1. C1 N1 Ta1 Ti1 (P31m): PET-OMat-S (machine-learned potential) (remark: without LO-TO splitting) highest zone-center phonon frequency 775 cm-1
2. double perovskite Ba$_{2}$ScSbO$_{6}$, biaxially strained by +2.25% in the (001) plane: r²SCAN (remark: without LO-TO splitting) highest zone-center phonon frequency 726 cm-1
3. N1 P1 Sc2 (P4/mmm), at 3 gigapascals: HSE06 (remark: without LO-TO splitting) highest zone-center phonon frequency 466 cm-1
4. tetragonal zircon BiVO$_{4}$, biaxially strained by -1.6% in the (001) plane: r²SCAN (remark: without LO-TO splitting) highest zone-center phonon frequency 892 cm-1; vs measured: unstrained BiVO4 (I41/amd): highest zone-centre phonon 858 cm⁻¹ (Raman)